[r2SCAN+D3(BJ)] ScB2N3 [R32, no. 155]: volume per atom = 11.3 Å3/atom
[DFT-PBEsol] Ti2ZrVN4 [C2/m, no. 12]: total magnetic moment per atom = 0.07 μB/atom
[WC] cubic WO3 (remark: without LO-TO splitting): ω_max(Γ) = 596 cm^-1
[DFT-PBEsol] Pb2TiSnO6 [Pmm2]: m_e* = 0.59 m0
[DFT-PBEsol] HfMo2N3 [Immm]: mean density of states in a window of roughly ±0.2 eV centred on E_F = 0.455 states/eV per atom
[PET-OMat-S (machine-learned potential)] Ga2Al2As3Bi [Pm], -1.5% biaxial strain in the (001) plane: E(ε) − E(0) = 4.614 meV atom⁻¹, average in-plane stress (tensile positive) = -1.912 GPa
[DFT-PBE] PdFe5 [P-3m1, no. 164], at the lattice parameters of Fe5Ni: total magnetic moment per atom = 2.18 μB/atom
[mBJ] TiHfPb2O6 [P4/mmm, no. 123]: calculated minimum direct energy gap = 2.277 eV
[rigid-ion Morse (force field)] tetragonal TiBaO3 [P4mm, no. 99], -2% strain applied along the [100] axis (remark: doubtful): volume per atom = 12.8 Å3/atom [measured: unstrained TiBaO3 (P4mm): volume 12.81 Å³/atom (298 K, diffraction)]
[DFT-PBEsol] CaCu5-type Co5Y: calculated E_g = 0.00 eV
[DFT-PBEsol] AlGa3N3P [Cm, no. 8], -1% strain applied along the [001] axis: mean density of states in a window of roughly ±0.2 eV centred on E_F = 0.020 states/eV per atom, E(ε) − E(0) = 0.821 meV atom⁻¹, σ_uniaxial (tensile > 0) = -2.007 GPa
[SevenNet-0 (machine-learned potential)] Al6C5 [C2/m, no. 12]: lowest optical phonon frequency at Γ (imaginary shown as negative) = -124.1 cm^-1
[DFT (LDA)] ScGaN2 [R-3m], -0.5% biaxial strain in the (0001) plane: calculated E_g = 1.33 eV
[DFT-HSE06] FeNaN [P63mc, no. 186]: calculated E_g = 1.06 eV
[MACE-MPA-0+D3(BJ) (machine-learned potential)] huntite-type Sc3YB4O12 (remark: without LO-TO splitting): ω_max(Γ) = 1237 cm^-1
[DFT-r2SCAN] AuCoNbY [Amm2, no. 38]: ΔE_f = -0.14 eV atom⁻¹
[DFT-HSE06] MoWS2Se2 [P-6m2, no. 187], -3% (0001) biaxial strain: calculated minimum direct energy gap = 1.435 eV [measured: MoWS2Se2 (alloy, P63/mmc): optical gap 1.74 eV (nanostructure, UV-Vis absorbance)]
[DFT-PBE] Ge2N2O [Imm2]: longest Ge–neighbour distance in the first coordination sphere = 1.866 angstrom
[SevenNet-l3i5 (machine-learned potential)] ScCu2InO4 [P-3m1]: G_Hill = 37.79 GPa, VRH-averaged elastic modulus E = 103.1 GPa, C11 = 162.9 GPa, C12 = 71.82 GPa, C13 = 99.64 GPa, C33 = 353.6 GPa
[PBE+rVV10L] NiZrSi2 [Pmn21, no. 31], (001) plane strained biaxially by +1.6%, remaining dimensions unchanged: mean density of states in a window of roughly ±0.2 eV centred on E_F = 0.296 states/eV per atom
[DFT-PBEsol] In2AlP2As [Imm2], -3% uniaxial strain along [010], other dimensions held (remark: doubtful): average high-frequency dielectric constant = 10.61, polarization-averaged long-wavelength refractive index = 3.257
[DFT-r2SCAN] ferroelectric orthorhombic ZrO2, +1% (001) biaxial strain: longest O–neighbour distance in the first coordination sphere = 2.302 angstrom, strain perpendicular to the (001) plane = -0.560 %
[DFT-r2SCAN] Zr2HfSiO8 [Pm, no. 6]: volume per atom = 11.5 Å3/atom
[DFT-PBE] WSeTe [P-6m2, no. 187]: calculated minimum direct energy gap = 0.721 eV
[DFT-PBEsol] NbHfC2 [P4/mmm, no. 123]: C13 = 119.0 GPa, C33 = 632.3 GPa, C44 = 181.1 GPa
[rVV10] Ge4SSe2Te [Pm, no. 6], +2.25% (001) biaxial strain: length of lattice vector a = 4.674 angstrom, unit-cell parameter b = 4.065 angstrom, c lattice constant = 11.19 angstrom, density ρ = 4.750 g/cm3, mean NN distance = 2.589 angstrom, shortest Te–neighbor distance in the first coordination shell = 2.795 angstrom
[DFT-PBE] AlGaCu2O4 [P2/m, no. 10], at a pressure of 10 GPa: volume per atom = 10.2 Å3/atom
[PET-OMat-S (machine-learned potential)] L21 AlFe2Nb, +1.5% (001) biaxial strain: E(ε) − E(0) = 7.746 meV atom⁻¹, average in-plane stress (tensile positive) = 6.223 GPa
[vdW-DF-cx] cubic SnK2Br6 [Fm-3m, no. 225]: volume per atom = 32.6 Å3/atom
[DFT-PBE] NbTa2Ti3C6 [P3m1, no. 156], +1.6% (0001) biaxial strain: mean density of states in a window of roughly ±0.4 eV centred on E_F = 0.292 states/eV per atom
[HSEsol] WTiO5 [Pmn21, no. 31], +1% (001) biaxial strain: calculated minimum direct energy gap = 3.346 eV
[DFT-PBEsol] Zn2CdMgO4 [R3m, no. 160], +2.25% (11-20) biaxial strain: c lattice constant = 33.61 angstrom, density ρ = 5.253 g/cm3, mean NN distance = 2.005 angstrom, shortest Zn–neighbor distance in the first coordination shell = 1.975 angstrom, longest Zn–neighbour distance in the first coordination sphere = 2.026 angstrom, strain perpendicular to the (11-20) plane = -2.218 %